At the LDA level, BaCu2TiS4 (space group I222) (at 1.5 GPa) shows a conduction-band effective mass of 0.71 m₀.
At the GGA-PBEsol level, InGa6P3As4 (space group R3m) (+2% biaxial strain in the (0001) plane) shows a strain energy E_s of 8.352 meV per atom and a mean in-plane stress (negative in compression) of 3.016 GPa.
According to r2SCAN+rVV10, PbS (space group Cmcm) has a longest Pb bond length in the first coordination shell of 2.975 Å.
According to HSE06+D3(BJ), Hf2VS6 (space group R-3) ((0001)-plane biaxial strain: +1.5%) has a largest local magnetic moment (spin contribution) of 1.108 μ_B.
At the r²SCAN level, HfMnRhFe (space group P4_222) (remark: doubtful: it includes the strain energy of another functional's geometry) shows a formation enthalpy of -0.31 eV/atom.
At the PET-OMat-S (machine-learned potential) level, BeMgO2 (space group I-42d) shows a VRH shear modulus G of 71.76 GPa, a Young's modulus E in the Hill approximation of 185.8 GPa, an elastic stiffness constant C11 of 241.0 GPa, an elastic stiffness constant C12 of 114.7 GPa, an elastic stiffness constant C13 of 128.7 GPa and an elastic stiffness constant C33 of 159.3 GPa.
According to PET-OMat-S (machine-learned potential), GaSb4P2As3 (space group R3m) (remark: without LO-TO splitting) has a highest-frequency Γ mode without LO–TO splitting of 337 1/cm.
According to SevenNet-l3i5 (machine-learned potential), YBO3 (space group R-3c) has a cell volume per atom of 12.2 Å³/atom. When YBO3 (Cmcm) is measured, the volume is 10.89 Å³/atom (diffraction).
At the HSE level, MoSn2S2Se4 (space group P3m1) shows a calculated band-gap energy of 0.00 eV.
According to rSCAN, AuCu3 (space group P4/nmm) has a N(E) within ~0.2 eV of E_F of 0.293 states/eV per atom.
At the PET-OMAD-S (machine-learned potential) level, Pb5ZnSe6 (space group C2/m) (uniaxial strain ∥ [001]: +3%) shows a cell volume per atom of 27.2 Å³/atom.
According to LDA, CuFeBi (space group P4/nmm) (uniaxial strain ∥ [001]: -0.8%) has a N(E) within ~0.2 eV of E_F of 0.536 states/eV per atom, a DOS spin polarization near E_F of -20.89 %, a largest local magnetic moment (spin contribution) of 2.296 μ_B, a local orbital moment on the most magnetic species of 0.120 μ_B, a strain energy E_s of 0.286 meV per atom and a uniaxial stress (tension positive) of -0.689 GPa.
At the GGA-PBEsol level, YIrIn (space group C2/m) (remark: without LO-TO splitting) shows a highest-frequency Γ mode without LO–TO splitting of 194 1/cm.
According to TASK, C6H10O6 (space group C2) (remark: doubtful) has a hole effective mass (harmonic mean over directions) of 3.882 m₀.
At the GGA-PBEsol level, YAlO3 (space group Pnma) (+3% biaxial strain in the (100) plane) shows a hole effective mass (harmonic mean over directions) of 0.994 m₀, a strain energy E_s of 20.25 meV per atom and a mean in-plane stress (negative in compression) of 10.45 GPa.
At the mBEEF level, Zr3PtNiZnAl3 (space group P-6) shows a formation enthalpy of -0.83 eV/atom.